DFT results

Calculations on DyInO3 (R-3) with r2SCAN meta-GGA yield a cell volume per atom of 13.6 A^3/atom.
With rev-vdW-DF2, we obtain for Ge<sub>2</sub>Te<sub>3</sub> (R-3m) a cell volume per atom of 27.2 A^3/atom.
With r²SCAN+rVV10, we obtain for Li<sub>15</sub>Mg<sub>9</sub>Pd<sub>11</sub>AgSn<sub>12</sub> (P3m1) a cell volume per atom of 16.6 A^3/atom.
Calculations on Li<sub>2</sub>LaAlS<sub>4</sub> (I-42m) with r2SCAN meta-GGA yield a cell volume per atom of 20.0 A^3/atom.
Calculations on Ga<sub>3</sub>Mo<sub>4</sub>Se<sub>10</sub>S (P321) (no spin) with r²SCAN+rVV10 yield a cell volume per atom of 22.4 A^3/atom.
Calculations on MnFe<sub>2</sub>TiO<sub>6</sub> (Pna2<sub>1</sub>) with r²SCAN+U yield a cell volume per atom of 11.3 A^3/atom.
With r²SCAN+rVV10, we obtain for ordered Ge<sub>0.5</sub>Si<sub>0.5</sub>N (P3m1) a cell volume per atom of 12.6 A^3/atom.
With r2SCAN meta-GGA, we obtain for Sn<sub>2</sub>GeOsS<sub>4</sub> (P1) a cell volume per atom of 21.6 A^3/atom.
Calculations on KPrCdS<sub>3</sub> (R3m) with r2SCAN meta-GGA yield a cell volume per atom of 27.4 A^3/atom.
With r²SCAN+rVV10, we obtain for CsSr10SnSb9 (Iba2) a cell volume per atom of 34.8 A^3/atom.
Calculations on HgGeSe (P2<sub>1</sub>/m) with r²SCAN+rVV10 yield a cell volume per atom of 24.3 A^3/atom.
With r²SCAN+U, we obtain for CsCoGe<sub>2</sub>O<sub>6</sub> (P-31m) a cell volume per atom of 15.0 A^3/atom.
Calculations on Sr<sub>9</sub>W<sub>4</sub>O<sub>21</sub> (R-3c) with r2SCAN meta-GGA yield a cell volume per atom of 14.7 A^3/atom.
With r2SCAN meta-GGA, we obtain for OsIr (Pmma) a cell volume per atom of 14.1 A^3/atom.
With r2SCAN meta-GGA, we obtain for KNbTe<sub>2</sub> (P6<sub>3</sub>/mmc) a cell volume per atom of 28.4 A^3/atom.
Calculations on K<sub>2</sub>W<sub>2</sub>O<sub>7</sub> (potassium ditungstate) (P2<sub>1</sub>/c) with r²SCANh yield a cell volume per atom of 14.5 A^3/atom. In the lab, it shows a volume of 14.36 Å³/atom (diffraction).
Calculations on Sr<sub>3</sub>LaCuMn<sub>2</sub>O<sub>9</sub> (Cm) with r²SCAN+U yield a cell volume per atom of 12.9 A^3/atom.
Calculations on BiTeI (F-43m) with r²SCAN+rVV10 yield a cell volume per atom of 39.9 A^3/atom.
Calculations on CsCuPTeSe2 (P21/c) with r2SCAN meta-GGA yield a cell volume per atom of 31.6 A^3/atom.
Calculations on Cs4KBaNi6O12 (P-1) with r²SCAN+U yield a cell volume per atom of 17.2 A^3/atom.
With DFT-LDA, we obtain for YCu<sub>2</sub>Ga (Fm-3m) a cell volume per atom of 15.4 A^3/atom.
Calculations on CuMg<sub>30</sub>AlO<sub>32</sub> (P4/mmm) with HSE06 hybrid DFT yield a cell volume per atom of 9.3 A^3/atom.
Calculations on La<sub>2</sub>(N<sub>3</sub>)NF<sub>2</sub> (C2/m) with r²SCANh yield a cell volume per atom of 16.7 A^3/atom.
With r²SCAN+rVV10, we obtain for CoAsTe (P2<sub>1</sub>/c) a cell volume per atom of 18.2 A^3/atom.